Computed values

MoTaS4 (space group P-6m2, No. 187) was studied in rSCAN, where its electronic density of states near the Fermi level (within about 0.4 eV) equals 0.321 states/eV per atom.
Within PBEsol, substitutional Zn in fcc Ni (1 in 27) is found to have an electronic density of states near the Fermi level (within about 0.4 eV) of 1.529 states/eV per atom, an electron spin polarization in an energy window around EF of -64.64 %, a total magnetic moment per cell of 15.72 Bohr magnetons and a maximum local spin moment of 0.678 Bohr magnetons.
Ir substituting for Co in CoP3 (space group Im-3) (1 in 8) was studied in rSCAN (remark: doubtful), where its electronic density of states near the Fermi level (within about 0.4 eV) equals 0.036 states/eV per atom.
Within LDA, ordered Si0.5Ge0.5SSe (space group P21/m, No. 11) (remark: doubtful) is found to have an electronic density of states near the Fermi level (within about 0.4 eV) of 0.189 states/eV per atom.
The neutral Si vacancy (site 1 of 2) in Pd6GeSi2 (space group P3, No. 143) (27-atom cell) was studied in PBE, where its electronic density of states near the Fermi level (within about 0.4 eV) equals 0.350 states/eV per atom.
Cu substituting for Ir in NiIrSi2 (space group Pmn21) (12.5% Cu) was studied in LDA, where its electronic density of states near the Fermi level (within about 0.4 eV) equals 0.229 states/eV per atom.
A neutral Te antisite on the S site (next to 3 Sn) in SnTiS2Te2 (space group P3m1, No. 156) (24-atom cell) was studied in PBE+D3(BJ) (remark: doubtful), where its electronic density of states near the Fermi level (within about 0.4 eV) equals 0.540 states/eV per atom.
PtMn (space group P4/mmm) was studied in WC, where its electronic density of states near the Fermi level (within about 0.4 eV) equals 0.539 states/eV per atom, its electron spin polarization in an energy window around EF equals -8.06 % and its maximum local spin moment equals 3.805 Bohr magnetons. In the lab, it shows an ordered moment of 4.3 μB (powder, for Mn, 295 K, neutron diffraction).
ordered Ta0.5Nb0.5Ru3 (space group C2/m, No. 12) was studied in PW91, where its electronic density of states near the Fermi level (within about 0.4 eV) equals 1.050 states/eV per atom.
Within PBEsol, the neutral P vacancy in AlB2N2P (space group Imm2, No. 44) (30-atom cell) is found to have an electronic density of states near the Fermi level (within about 0.4 eV) of 0.120 states/eV per atom.
InPt5P (space group P4/mmm, No. 123) was studied in PBEsol, where its electronic density of states near the Fermi level (within about 0.4 eV) equals 0.237 states/eV per atom.
Within PBE, TlSbPBr (space group R3m, No. 160) is found to have an electronic density of states near the Fermi level (within about 0.4 eV) of 0.124 states/eV per atom.
A substitutional Fe impurity at the Mn site in AlMn2B2 MAB phase (1 in 10) was studied in PBE, where its electronic density of states near the Fermi level (within about 0.4 eV) equals 0.548 states/eV per atom, its electron spin polarization in an energy window around EF equals 24.30 %, its total magnetic moment per cell equals 5.219 Bohr magnetons and its maximum local spin moment equals 1.313 Bohr magnetons.
Within r2SCAN, a substitutional W impurity at the Ti site in BeCo2Ti (space group Fm-3m, No. 225) (12.5% W) (remark: doubtful) is found to have an electronic density of states near the Fermi level (within about 0.4 eV) of 0.335 states/eV per atom.
RuNiSi4 (space group P4/mmm, No. 123) was studied in r2SCAN (remark: doubtful), where its electronic density of states near the Fermi level (within about 0.4 eV) equals 0.352 states/eV per atom.
Within AM05, eta2-CuAl (space group C2/m, No. 12) is found to have an electronic density of states near the Fermi level (within about 0.4 eV) of 0.185 states/eV per atom.
Within SCAN, Pt substituting for Cu in theta-Al2Cu (space group I4/mcm) (25% Pt) is found to have an electronic density of states near the Fermi level (within about 0.4 eV) of 0.333 states/eV per atom.
A sheet of TlGaSeTe was studied in PBE, where its electronic density of states near the Fermi level (within about 0.4 eV) equals 0.115 states/eV per atom.
The neutral Sn vacancy in tetragonal SnO (32-atom cell) was studied in LDA, where its electronic density of states near the Fermi level (within about 0.4 eV) equals 0.111 states/eV per atom.
Within PBE, Cd substituting for In in InGaNAs (space group R3m) (1 in 7) is found to have an electronic density of states near the Fermi level (within about 0.4 eV) of 0.128 states/eV per atom.
Within LDA, IrCo (space group C2/m, No. 12) is found to have an electronic density of states near the Fermi level (within about 0.4 eV) of 1.364 states/eV per atom, an electron spin polarization in an energy window around EF of -2.95 % and a maximum local spin moment of 1.320 Bohr magnetons.
Within PBEsol, MnFePdNi5 (space group Amm2) is found to have an electronic density of states near the Fermi level (within about 0.4 eV) of 0.822 states/eV per atom, an electron spin polarization in an energy window around EF of -29.00 % and a maximum local spin moment of 3.371 Bohr magnetons.
Within PBEsol, a neutral Si vacancy (site 6 of 6) in Si2CGe (space group Cm) (24-atom cell) is found to have an electronic density of states near the Fermi level (within about 0.4 eV) of 0.232 states/eV per atom.
CoV3 (space group Pm-3n, No. 223) was studied in PBE, where its electronic density of states near the Fermi level (within about 0.4 eV) equals 0.980 states/eV per atom.